G₀W₀@r2SCAN predicts that ZB AsGa (using the r²SCAN-relaxed structure) has a theoretical lowest direct bandgap of 1.51 eV. In the lab, AsGa (F-43m) shows a band gap of 1.4 eV (300 K).
PET-OMat, Reuss's bound at 300 K, on a structure that the potential relaxed and DFT didn't gives CaAl2Si2O7(OH)2·H2O in Cmcm a compression modulus of 110 GPa.
QSGW with the vertex gives GeLi<sub>2</sub>Zn in F-43m (using the r²SCAN-relaxed structure) a theoretical E<sub>gap</sub> of 0.44 eV.
rev-vdW-DF2 predicts that monticellite (CaMgO<sub>4</sub>Si) has a G (polycrystalline average) of 56.3 GPa, an E (polycrystalline average) of 143 GPa, a Poisson's ratio (polycrystalline average) of 0.273, a C<sub>11</sub> of 149 GPa, a C<sub>12</sub> of 75.6 GPa and a C<sub>13</sub> of 58.9 GPa. When CaMgO4Si (Pnma) is measured, the shear modulus is 55.2 GPa (monticellite (olivine), single crystal, 298 K, isotropic average).
r2SCAN+rVV10 gives rock-salt AgF an atomisation energy per atom of 3.17 eV per atom. Measurements on it find a cohesive energy of 135.5 kcal/mol (NaCl type).
AM05 gives hexagonal La<sub>2</sub>O<sub>3</sub> in P-3m1 a mean atomic volume of 16.0 Å³ per atom. In experiments on La2O3 (Ia-3), the volume is 18.62 Å³/atom (diffraction).
vdW-DF-cx predicts that DyNiSb in F-43m has a mean atomic volume of 20.5 Å³ per atom. When DyNiSb (F-43m) is measured, the volume is 20.92 Å³/atom (diffraction).
MS2 gives chalcopyrite AlCuSe<sub>2</sub> a lattice parameter a of 5.570 Å and a c-axis length of 11.033 Å. In the lab, AlCuSe2 (I-42d) shows a = 5.602 Å (chalcopyrite).
r2SCAN+D3 gives BiO<sub>8</sub>Se<sub>2</sub>V in P2<sub>1</sub>/c a theoretical lowest direct bandgap of 2.66 eV.
r2SCAN gives Lu in P6<sub>3</sub>/mmc a mean atomic volume of 29.3 Å³ per atom. When it is measured, the volume is 29.69 Å³/atom (diffraction).
r2SCAN+U with independent particles and HSE06's gap, at 589 nm predicts that Ba<sub>3</sub>Cr<sub>2</sub>O<sub>8</sub> in R-3m (DFT+U geometry obtained with the r2SCAN functional) has a refractive index n of 2.17 and a birefringence of 0.0716.
PBE+D3 gives AlSb in F-43m a ΔH<sub>f</sub> of -0.08 eV per atom. Experimentally, it has a formation enthalpy of -50.2 kJ/mol (zincblende, 300 K).
HSE06+D3 predicts that TiFe in Pm-3m has a m<sub>spin</sub>(Ti) of 1.25 Bohr magnetons and a m<sub>spin</sub>(Fe) of 2.60 Bohr magnetons.
HSEsol predicts that argyrodite Ag<sub>8</sub>GeS<sub>6</sub> has a ΔH<sub>f</sub> of -0.23 eV per atom. Experiment gives it a formation enthalpy of -287.9 kJ/mol (powder, 298 K, EMF with Ag4RbI5 solid electrolyte).
vdW-DF3-opt2 predicts that Fe2SiO4 in Pnma has a mean atomic volume of 10.6 Å³ per atom. As measured, it has a volume of 10.94 Å³/atom (153 K, diffraction).
r2SCAN0 predicts that Co2SiO4 in Pnma has a mean atomic volume of 10.4 Å³ per atom. In experiments on it, the volume is 10.56 Å³/atom (diffraction).
vdW-DF-cx gives In<sub>2</sub>S<sub>6</sub>Zn<sub>3</sub> in P3m1 a lattice parameter a of 3.856 Å and a c-axis length of 18.194 Å. When In2S6Zn3 (P3m1) is measured, a = 3.87, c = 18.9 Å (X-ray diffraction).
G₀W₀@r2SCAN gives ZrGeTe4 in Cmc21 (on the r2SCAN+rVV10 structure) a theoretical E<sub>gap</sub> of 0.78 eV. In experiments on it, the optical gap is 0.5 eV (roughly, an indirect gap, at room temperature, from a Tauc plot, on bulk flakes).
HSE06 gives CoO<sub>3</sub>Ti in R-3 (remark: the highest of several in any direction) a zone-center LO phonon frequency of 776 cm-1.
B3LYP gives YInO3 in P63cm a mean atomic volume of 14.3 Å³ per atom. Measurements on YInO3 (P63cm) find a volume of 13.86 Å³/atom (diffraction).
PBE+U predicts that Cr<sub>2</sub>HgSe<sub>4</sub> in Fd-3m has a m<sub>spin</sub>(Cr) of 3.17 Bohr magnetons. Experimentally, it has an ordered moment of 3 μB (for Cr, 2 K, saturation magnetization per Cr ion).
PBE+U gives BaF<sub>4</sub>Fe in Cmc2<sub>1</sub> a static k value of 12.7.
revPBE+D3 predicts that half-Heusler LiNZn has a ΔH<sub>f</sub> of -0.38 eV per atom. When it is measured, the formation enthalpy is -137 kJ/mol (powder, high-temperature oxide melt drop solution calorimetry).
vdW-DF-cx gives sphene (CaO<sub>5</sub>SiTi) in C2/c a ΔH<sub>f</sub> of -3.18 eV per atom. When CaO5SiTi (P21/c) is measured, the formation enthalpy is -2603.3 kJ/mol (298 K).